Simulation summary

vdW-DF-cx gives CaPbSn2Te4 (P2/m) a calculated smallest direct gap of 0.586 eV.

As measured, unstrained Pd (Fm-3m) has a volume of 14.75 Å³/atom (diffraction). LAK gives dhcp Pd (P63/mmc, no. 194) (uniaxial [11-20] strain of +0.8%) a volume of 16.4 Å³ per atom.

PBEsol predicts that CdZn4O5 (I-4m2) has a volume of 12.5 Å³ per atom.

r²SCAN gives ZrSi2C3 (Imm2) (+3% uniaxial strain along [010], other dimensions held) an energy relative to the unstrained cell of 11.51 meV/atom and a uniaxial stress, positive in tension of 9.853 GPa.

r²SCAN gives MgCdS2 (P1, no. 1) a formation energy of -1.19 eV per atom.

AM05 predicts that In4AlPAs4 (Imm2, no. 44) has a formation energy of -0.25 eV per atom.

PBEsol gives MoPt2-type CrNi2 (Immm, no. 71) (remark: without LO-TO splitting) a highest zone-center phonon frequency of 290 cm⁻¹.

TASK predicts that Al5P4As (I-4m2) has a hole mass (harmonic mean over directions) of 0.382 m_e.